{"compound": "RuIr3", "space_group": "Pm-3m", "method": "PBE", "mean atomic volume [Å³/atom]": 14.3}
{"compound": "lead metastannate (PbSnO3)", "space_group": "P6322", "method": "r²SCAN", "magnetic moment [Bohr magnetons per atom]": 0.00}
{"compound": "matlockite lead chlorofluoride", "method": "r²SCAN", "r2SCAN electronic dielectric constant": 4.36}
{"compound": "MnTcBr4Cl2", "space_group": "C2", "method": "r²SCAN+U", "largest atomic magnetic moment [μB]": 4.46, "saturation magnetic polarisation Js [T]": 0.00, "lowest energy among non-FM spin configurations, referenced to FM [meV per magnetic atom]": -13}
{"compound": "Cs3HS2O8", "space_group": "C2/m", "method": "r²SCAN", "mass density [g/cm^3]": 3.88, "E_compound − E_competing phases [meV/atom]": 2, "E_coh [eV/atom]": 4.22}
{"compound": "VW8Os", "space_group": "I4/mmm", "method": "r²SCAN", "mass density [g/cm^3]": 18.39, "E_compound − E_competing phases [meV/atom]": 47, "E_coh [eV/atom]": 7.67, "DOS(EF) [per eV per atom]": 0.60}
{"compound": "L12 TaIr3", "space_group": "Pm-3m", "method": "PBE", "shear modulus [GPa]": 212.4, "elastic modulus [GPa]": 523}
{"compound": "potassium tetrachlorochromate(II) (K2CrCl4)", "space_group": "Cmce", "method": "r²SCAN+rVV10 fit to orders", "magnon band width W_mag (fit to spin configurations) [meV]": 144, "paramagnetic Curie temperature θp by total-energy mapping of magnetic orders [K]": 557}
{"compound": "V6ReHg", "space_group": "Pm-3", "method": "r²SCAN", "enthalpy of formation [eV/atom]": -0.03}
{"compound": "Y2Mn6O9", "space_group": "P-31m", "method": "r²SCAN+U", "mass density [g/cm^3]": 5.13, "E_compound − E_competing phases [meV/atom]": 90}
{"compound": "sodium hydride (NaH)", "space_group": "P63/mmc", "method": "r²SCAN", "B0 [GPa]": 20, "observed": "NaH (Fm-3m): bulk modulus = 19.4 GPa (powder, high-pressure X-ray diffraction)"}
{"compound": "brownmillerite-type Sr2MnGaO5", "method": "r²SCAN+U", "mass density [g/cm^3]": 5.25, "E_compound − E_competing phases [meV/atom]": -7}
{"compound": "iodine pentafluoride (IF5)", "space_group": "I4", "method": "r²SCAN+rVV10", "mean atomic volume [Å³/atom]": 14.4, "observed": "IF5 (C2/c): volume = 15.91 Å³/atom (diffraction)"}
{"compound": "LiBi2O2Br3", "space_group": "I4/mmm", "method": "r²SCANh", "magnetic moment [Bohr magnetons per atom]": 0.00}
{"compound": "sodium tetrafluoroborate (NaBF4)", "space_group": "I-4", "method": "r²SCAN", "mass density [g/cm^3]": 1.39, "E_coh [eV/atom]": 4.91, "observed": "NaBF4 (orthorhombic, Cmcm): density = 2.47 g/cm³"}
{"compound": "MnRuI6", "space_group": "P312", "method": "r²SCAN+U+rVV10", "calculated band-gap energy [eV]": 0.00}
{"compound": "selenium dioxide (SeO2)", "space_group": "Ibam", "method": "r²SCAN+rVV10", "magnetic moment [Bohr magnetons per atom]": 0.00}
{"compound": "U5ON4", "space_group": "P-1", "method": "r²SCAN", "magnetic moment [Bohr magnetons per atom]": 0.00}
{"compound": "cubic CsSrCl3", "space_group": "Pm-3m", "method": "G0W0@r²SCAN, before the exciton", "calculated G₀W₀ quasiparticle gap (excitonic effects neglected) [eV]": 8.22}
{"compound": "Ac3Pt4Si", "space_group": "P-6", "method": "r²SCAN", "enthalpy of formation [eV/atom]": -1.11}
{"compound": "Sr2ScRuO6", "space_group": "P21/c", "method": "r²SCAN+rVV10", "magnetic moment [Bohr magnetons per atom]": 0.00}
{"compound": "HfRh3B", "space_group": "Pm-3m", "method": "r²SCAN", "B0 [GPa]": 243}
{"compound": "lanthanum oxyfluoride (LaOF)", "space_group": "P-62m", "method": "r²SCAN", "mass density [g/cm^3]": 6.60, "E_compound − E_competing phases [meV/atom]": 130, "E_coh [eV/atom]": 6.58, "observed": "LaOF (phase not stated): density = 6.02 g/cm³"}
{"compound": "Sc6NiSi3", "space_group": "P63/m", "method": "r²SCAN", "enthalpy of formation [eV/atom]": -0.65}
{"compound": "Ag2RuO2(AsO4)", "space_group": "P-1", "method": "HSE06", "electronic band gap at the HSE06 level [eV]": 2.18}
{"compound": "PdTeI", "space_group": "P42/mmc", "method": "r²SCAN", "enthalpy of formation [eV/atom]": -0.35}
{"compound": "Cs3Si5H", "space_group": "P63/mmc", "method": "G0W0 with the Bethe-Salpeter equation (from r²SCAN)", "G0W0-BSE energy of the first direct exciton [eV]": 2.42, "calculated excitonic binding energy entering the optical bandgap [eV]": 0.60}
{"compound": "TiVMo2O6", "space_group": "R3", "method": "r²SCAN+U+rVV10", "mass density [g/cm^3]": 5.80, "E_compound − E_competing phases [meV/atom]": 18}
{"compound": "LiLa2AuO6", "space_group": "P21/c", "method": "r²SCAN", "B0 [GPa]": 104}
{"compound": "FeScSbO6", "space_group": "P-31c", "method": "PBE", "mass density [g/cm^3]": 5.23, "E_compound − E_competing phases [meV/atom]": -35, "E_coh [eV/atom]": 5.26, "DOS(EF) [per eV per atom]": 0.44}
{"compound": "Li2MgMnF6", "space_group": "R3", "method": "r²SCAN+U", "mean atomic volume [Å³/atom]": 10.5}
{"compound": "Li3Ni5O8", "space_group": "R-3m", "method": "r²SCAN+U", "remark": "the magnetic order is undecided", "magnetic moment [Bohr magnetons per atom]": 0.19}